With r2SCAN+U, we obtain for KNiO₂ (Pmmn) an atomic volume of 14.0 Å³/atom.
Calculations on the AuO₂(211) surface (P4₂/mnm) with DFT (r2SCAN) yield a surface energy γ of 0.80 J m-2.
Calculations on Zn₄In₂As₃I₅ (Cmm2) with r2SCAN+rVV10 yield a bulk elastic modulus of 25 GPa.
Calculations on LaCuO3 (Ibca) with r2SCAN+U yield an atomic volume of 14.1 Å³/atom. As measured, LaCuO3 (P4/mmm) has a volume of 11.59 Å³/atom (diffraction).
With Boltzmann equation in r2SCAN+rVV10, we obtain for Si₂Te₃ (C2/m) (temperature: 300) (remark: relaxed again to a c axis 8% shorter than its try's) a κl,avg (300 K, phonon BTE, r2SCAN) of 1.02 W m-1 K-1, a lattice contribution to the thermal conductivity along the least conducting axis at 300 K, calculated by solving the BTE with the r²SCAN functional of 0.45 W m-1 K-1, a ratio of κL in the most conductive direction to that in the least conductive at 300 K (Boltzmann transport, r²SCAN) of 3.02, an average relative linewidth ⟨Γ/ω⟩ at 300 K from the r2SCAN phonon Boltzmann equation of 1.46 % and a relative coherence contribution to the lattice thermal conductivity at 300 K (BTE, r2SCAN) of 5.97 %.
Calculations on PbSn3O8 (P2) (wavelength: 355, thickness: 2000, diameter: 50, bias: 3, gap: HSE06, bands: semilocal, hole mobility: 12.7) with a photodiode's simulation (drift-diffusion from r2SCAN+rVV10 and HSE06, with an input set by hand) (remark: with an input set by hand) yield a bandwidth (BW) as a photodiode of 11.02 GHz, a QE at 355 nm of 100 %, a η × f_3dB of 11.02 GHz and a J_sat of 718.5 A/cm².
With r2SCAN+rVV10, we obtain for the Cu₃Se₄(112̄3) surface (R3̄m) a surface energy γ of 0.50 J m-2.
Calculations on BNH (C2/m) with r2SCAN+rVV10 yield a density of 1.60 g/cc and a cohesion energy of 5.31 eV atom⁻¹.
Calculations on tetragonal Mo₅Si₃ with DFT (r2SCAN) yield a lowest principal value of ρe-ph at 300 K from the r2SCAN functional of 41.55 uOhm cm, a maximum-to-minimum directional resistivity ratio from the r²SCAN functional of 1.20, an electrical resistivity due to phonon scattering at 77 K, calculated with Ziman's formula and the r2SCAN functional of 5.30 uOhm cm, a phonon-limited (1/ρ)(dρ/dT) at T = 300 K from r2SCAN of 0.381 % per K, a r2SCAN Drude scattering time τ at 300 K of 9.4 fs and an unscreened plasma frequency ωp from the r²SCAN functional of 3.44 eV.
Calculations on Mg₄AuV₃O₁₂ (I4̄2d) with hybrid DFT (HSE06) yield a formation energy of -2.38 eV atom⁻¹.
With DFT (r2SCAN), we obtain for the Zr₃S₂(101̄1) surface (P6₃/mmc) a work function of 3.90 eV.
Calculations on Ba₃Sc₄O₉ (R3̄) with DFT (r2SCAN) yield a formation energy of -3.52 eV atom⁻¹.
With DFT (r2SCAN), we obtain for the (100) surface of CaZn3O4 (Pmn21) a surface energy γ of 1.04 J m-2.
With r2SCAN+rVV10, we obtain for the LiBi₃S₅(110) surface (C2/m) a surface energy γ of 0.50 J m-2.
Calculations on NaPrFeAlO6 (P21/m) with r2SCANh (remark: 4f moments left out) yield a highest magnetic moment on any atom of 2.31 Bohr magnetons, a net magnetization of 0.00 T and an energy advantage of parallel spin alignment over the best alternative arrangement of -31 meV per magnetic atom.
With DFT (r2SCAN), we obtain for CsI (Fm3̄m) a magnetic moment per atom of 0.00 μB per atom.
Calculations on YAcSb₂Te₂ (P4mm) with r2SCAN+rVV10 yield a formation energy of -1.37 eV atom⁻¹.
Calculations on Li₂MgTi₄Pt₄In₄ (P4̄2m) with DFT (r2SCAN) yield a density of 9.59 g/cc, a signed distance to the hull of all other phases (positive above) of 11 meV atom⁻¹ and a cohesion energy of 4.44 eV atom⁻¹.
Calculations on Cs2CdBeAu2Te4 (C222) with r2SCANh yield a calculated direct band gap of 2.94 eV and a density of 6.05 g/cc.
With DFT (r2SCAN), we obtain for Y2Cu9Zn8 (R-3m) an atomic volume of 14.3 Å³/atom.
With r2SCAN+rVV10, we obtain for the KPrSnTe₃(011̄2) surface (P3m1) a surface energy γ of 0.39 J m-2.
Calculations on Lu₅CN₄ (I4/mmm) with DFT (r2SCAN) yield a modulus of elasticity in shear of 133 GPa and an elastic modulus of 318 GPa.
With r2SCAN+U, we obtain for the NiNb₂O₆(210) surface (P4₂/mnm) a surface energy γ of 1.23 J m-2.
Calculations on HP-Bi2O3 (P31c) with MPB, on r2SCAN with the gap of HSE06 yield a minimum waveguide pitch (two guides, λ = 633 nm) of 683 nm.
Calculations on BeAl2C2 (P-4m2) with DFT (r2SCAN) yield a formation energy of -0.11 eV atom⁻¹.
With r2SCAN+U, we obtain for Ba₇Ca₂Mn₅O₂₀ (C2) (temperature: 300) a four-phonon scattering fraction for heat-carrying modes at 300 K from the Boltzmann transport equation with r2SCAN+U of 25.3 % and a thermal-conductivity-weighted median phonon mean free path Λ50 at 300 K (Boltzmann transport, r2SCAN with Hubbard U) of 1.6 nm.
Calculations on the BiZr₂O₂(102) surface (I4/mmm) with DFT (r2SCAN) yield a surface energy γ of 1.05 J m-2.
With DFT (r2SCAN), we obtain for ZnGa₂SnN₄ (I4̄2m) a density of 6.37 g/cc, a signed distance to the hull of all other phases (positive above) of 23 meV atom⁻¹ and a cohesion energy of 4.04 eV atom⁻¹.
With Meep, on r2SCAN+rVV10 with the gap of HSE06, we obtain for RbKZn₃Te₄ (Ima2) an ER of the wire-grid polarizer (WGP) at 248 nm of 46.0 dB and a wire-grid transmittance T at λ = 248 nm of 38 %.
Calculations on Mg₁₂HfV₄O₁₈ (P2/m) (temperature: 300) with Boltzmann equation in r2SCAN+U (remark: without scattering by spins) yield a r2SCAN+U BTE lattice thermal conductivity κ_lat at 300 K, averaged over x, y and z of 13.24 W m-1 K-1, a r2SCAN+U phonon thermal conductivity at 300 K in the direction of poorest heat conduction of 6.94 W m-1 K-1 and a maximum-to-minimum directional phonon thermal conductivity ratio at 300 K from r²SCAN+U of 2.8.
With hybrid DFT (HSE06), we obtain for As2Te2Se (P21/c) a calculated band-gap energy of 1.45 eV. Experiment gives As2Te2Se (amorphous) an optical gap of 0.83 eV (298 K, photon energy where absorption coefficient is about 8 cm-1, optical transmission).
With DFT (r2SCAN), we obtain for Li₂CuIn₂AlTe₆ (I4̄2d) a formation energy of -0.66 eV atom⁻¹.